DFT results

Q: What does r2SCAN0 give for monoclinic Bi4 Cs1 Te6 [C2/m]?
A: The ΔHf is -0.44 eV atom⁻¹.

Task: estimate the revPBE+D3 result for rutile-type CoF2 (remark: D3 may have made this false).
Answer: ΔHf -1.62 eV atom⁻¹
Experiment gives CoF2 (P42/mnm) a formation enthalpy of -692.9 kJ/mol (298 K).

Q: What does PBE0 give for tetragonal B4 Ce1 [P4/mbm]?
A: The ΔHf is -0.55 eV atom⁻¹.

Q: What does r2SCAN0 give for alpha-SnS [Pnma]?
A: The ΔHf is -0.46 eV atom⁻¹.
Measurements on it find a formation enthalpy of -100 kJ/mol (298 K).

Task: estimate the SCAN result for delafossite AgInO2.
Answer: ΔHf -1.23 eV atom⁻¹

Task: estimate the BEEF-vdW result for benitoite-type BaTiSi3O9.
Answer: ΔHf -2.96 eV atom⁻¹

Q: What does r²SCAN give for ScOs2 [P63/mmc]?
A: The ΔHf is -0.43 eV atom⁻¹.

Q: What does r2SCAN+D3 give for Cs2MgSn3Se8 [P212121]?
A: The ΔHf is -0.89 eV atom⁻¹.

Task: estimate the GGA-PBE result for C15 GdFe2 [Fd-3m].
Answer: ΔHf -0.07 eV atom⁻¹
When it is measured, the formation enthalpy is -35 kJ/mol (at 298 K, by solution calorimetry).

Task: estimate the MS2 result for cubic BN.
Answer: ΔHf -1.30 eV atom⁻¹
When it is measured, the formation enthalpy is -266.1 kJ/mol (cubic (c-BN), 298 K).

Task: estimate the GGA-PBE result for Mn5Si3-type Zr5Si3 [P6_3/mcm].
Answer: ΔHf -0.83 eV atom⁻¹
Measurements on it find a formation enthalpy of -146.7 kcal/mol (298 K).

Q: What does GGA-PBEsol give for Mg1 O1?
A: The ΔHf is -2.77 eV atom⁻¹.
As measured, Mg1 O1 (Fm-3m) has a formation enthalpy of -601.7 kJ/mol (NaCl type, 298 K).